Computed values

Crystal, Space group, Case, Theory, Remark, Result, experiment
Cd₂SSe, "I2₁2₁2₁, no. 24", "neutral Se vacancy (site 2 of 2), 32-atom supercell, referenced to the pure elements", LDA, doubtful: it includes the strain energy of another functional's geometry, formation enthalpy 3.63 eV, -
Y₂Sc₄P₂As₃Sb, "Cm, no. 8", -, PBEsol, -, "polycrystalline longitudinal elastic wave velocity v_l 5.620 km/s; speed of sound (shear waves, polycrystal) 3.254 km/s; θ_D^el 387.7 K", -
YbCeSe3, Cmcm, "(110) surface, 7.6 Å film", HSE06, doubtful: this k-mesh is coarse for a metal, conduction band minimum below the vacuum level 4.51 eV, -
Mo₃VS₆Se₂, "P6̄m2, no. 187", "neutral Se vacancy, 36-atom supercell, referenced to the pure elements", r2SCAN+rVV10, -, formation enthalpy 1.49 eV, -
HfZrS₄, "Cm, no. 8", -, PET-OMAD-S+D3(BJ) (machine-learned potential), -, E_form -1.70 eV atom⁻¹, -
Ba2ScAsO6, Fm-3m, "Ge substituting for As, 1 in 4", SCAN+rVV10, doubtful, net spin magnetisation per cell 0.330 Bohr magnetons; highest spin magnetic moment among all atomic sites 0.028 Bohr magnetons, -
NiSi2P3, Imm2, "(100) surface, 7.0 Å film", LDA, doubtful, DOS within ~0.2 eV of E_F 0.172 states/eV per atom, -
Ti₄O₅, "I4/m, no. 87", "Sb replacing Ti, 1 of 16 replaced", r2SCAN, -, cell parameter along the c axis 4.094 Å; mean dopant–neighbour distance over the 6 closest atoms 2.573 Å; change in cell volume per atom 6.225 %, -
(1 1 1) vacancy-ordered double perovskite rubidium hexachlorohafnate surface, "Fm3̄m, no. 225", film 11.7 angstroms in thickness, r2SCAN, -, surface energy 0.08 J/m², -
Sr2Ag4Zn3In, P-4m2, "neutral Zn-on-Ag antisite (site 2 of 3), 30-atom cell, from the pure elements", r2SCAN, -, formation enthalpy 0.03 eV, -
MnRh5, P4/mmm, "neutral Rh vacancy (site 2 of 3), 48-atom cell", r2SCAN, -, DOS within ~0.4 eV of E_F 1.145 states/eV per atom; net spin magnetisation per cell 0.077 Bohr magnetons; highest spin magnetic moment among all atomic sites 3.732 Bohr magnetons; DOS spin polarization near E_F 2.31 %, -
TlCdSbCl₆, "P312, no. 149", -, PBEsol, -, average electron effective mass 1.16 m_0, -
Sr₂AsCl, "R3̄m, no. 166", -, r2SCAN, -, average electron effective mass 0.46 m_0, -
NbWS₃Se, "P2₁/m, no. 11", "isolated sheet, 1-layer", r2SCAN+rVV10+SOC, doubtful, workfunction 6.02 eV, -
Ta2NbVO10, P-4m2, -, RS-DDH, -, absorption edge at α = 10 μm⁻¹ 4.556 eV; optical reflectance for 589 nm light 13.79 %; refractive index at a wavelength of 589 nm 2.181; 589 nm extinction coefficient 0.000; refractive index at a wavelength of 193 nm 2.439; 193 nm extinction coefficient 1.249, -
(1 0 0) KAg₂VO₄ surface, "I4̄2m, no. 121", film 14.5 angstroms in thickness, HSE06, -, surface energy 0.32 J/m², -
ZrS₂Br₂, -, "Sb replacing S (site 1 of 2) in a sheet, doped with 8.33% antimony", r2SCAN, doubtful, ionisation energy 5.81 eV, -
CuAl₇, "P4/mmm, no. 123", "neutral antisite Cu on the Al sublattice (site 4 of 4), 32-site supercell", r2SCAN, -, DOS within ~0.4 eV of E_F 0.342 states/eV per atom, -
GdNbO4, P2/c, "(010) surface, 10.9 Å film", r2SCAN, -, highest spin magnetic moment among all atomic sites 6.928 Bohr magnetons, -
Ru4Ir, P-6m2, "Pd substituting for Ru (site 1 of 5), 4.17% Pd", r2SCAN, -, DOS within ~0.4 eV of E_F 0.828 states/eV per atom, -
Hf7Nb12Mo2W7C21, R3, far pair, r2SCAN, -, DOS within ~0.4 eV of E_F 0.294 states/eV per atom, -
CuAsO2, -, sheet, HSE06, -, conduction band minimum below the vacuum level 1.91 eV, -
RhTeBr, -, "O replacing Br in a sheet, 1 of 12 replaced", HSE06, -, calculated widest gap in the density of states around E_F 1.524 eV; calculated electronic gap between occupied and empty levels 1.524 eV; net spin magnetisation per cell 1 Bohr magnetons; highest spin magnetic moment among all atomic sites 0.598 Bohr magnetons, -
BaSn₃S₄, "Pm, no. 6", "Al replacing Sn (site 3 of 3), 1 of 12 replaced", HSE06, doubtful: it includes the strain energy of another functional's geometry, substitution energy 0.02 eV, -
Au₃Cu₄InSn₈, "P3m1, no. 156", "neutral Cu vacancy (site 2 of 4), 48-site supercell", r2SCAN, -, average outward displacement of the defect's nearest neighbors -0.103 Å; maximum host-atom displacement 0.416 Å, -
(112̄0) Sr₂CuSi surface, "R3m, no. 160", film 8.3 angstroms in thickness, r2SCAN+SOC, -, workfunction 2.76 eV, -
α-iron disilicide, -, -, MACE-MPA-0 (machine-learned potential), -, volume 12.6 Å³ per atom, volume = 12.47 Å³/atom (diffraction)
BaBi4O6Br2, I4/mmm, "neutral O interstitial, 26-atom cell", rVV10, -, DOS within ~0.4 eV of E_F 0.190 states/eV per atom, -
K₂PbCr₂O₈, "R3̄m, no. 166", "neutral antisite Pb on the Cr sublattice, 26-site supercell", r2SCAN, -, average outward displacement of the defect's nearest neighbors 0.354 Å; maximum host-atom displacement 0.499 Å, -
wolframite-type magnesium molybdate, -, "Ge replacing O (next to 1 Mg and 2 Mo), 1 of 16 replaced", vdW-DF-cx, doubtful: it includes the strain energy of another functional's geometry, substitution energy 6.81 eV, -
Cu₂CdSnS₃Se, "Cm, no. 8", "neutral antisite S on the Se sublattice, 32-atom supercell, referenced to the pure elements", HSE06, doubtful: it includes the strain energy of another functional's geometry, formation enthalpy -0.07 eV, -
(1 0 0) V₂TaNb₂C₅ surface, "C2/m, no. 12", film 13.3 angstroms in thickness, r2SCAN, -, surface energy 3.11 J/m², -